First-principles data

Task: estimate the optB88-vdW result for Y<sub>4</sub>CNO<sub>2</sub> (I4/mmm, no. 139).
Answer: average DOS within approximately ±0.2 eV of the Fermi level 0.187 states/eV per atom

Task: estimate the PET-OMat-S (machine-learned potential) result for Be3ZnSe4 (Amm2).
Answer: ΔH<sub>f</sub> -0.75 eV atom⁻¹

Task: estimate the RPA@r2SCAN result for SrNiSeO<sub>6</sub> (P312, no. 149).
Answer: ΔH<sub>f</sub> -1.43 eV atom⁻¹

Experimentally, Ba3In2O6 (I4/mmm) has a band gap of 2.8 eV (tetragonal, powder).
Q: What does r2SCAN0 give for Ba<sub>3</sub>In<sub>2</sub>O<sub>6</sub> (I4/mmm, no. 139)?
A: The calculated energy gap is 3.06 eV.

Q: What does vdW-DF-C09 give for AgLiCdO<sub>2</sub> (C2/m, no. 12) (remark: doubtful: it includes the strain energy of another functional's geometry)?
A: The ΔH<sub>f</sub> is -1.04 eV atom⁻¹.

Q: What does HSE12s give for Ti<sub>3</sub>Pd<sub>5</sub> (P4/mmm, no. 123) (-1.6% biaxial strain in the (110) plane)?
A: The cell volume per atom is 14.9 Å3/atom.

Task: estimate the TASK result for RaAs<sub>2</sub>O<sub>6</sub> (P-31m, no. 162).
Answer: directionally averaged hole effective mass (harmonic mean) 2.177 mₑ

Q: What does HSE06 hybrid DFT give for Ca<sub>3</sub>Y (Pm-3m, no. 221)?
A: The average DOS within approximately ±0.2 eV of the Fermi level is 0.782 states/eV per atom and the mean carrier speed at the Fermi energy is 5.367 10⁵ m/s.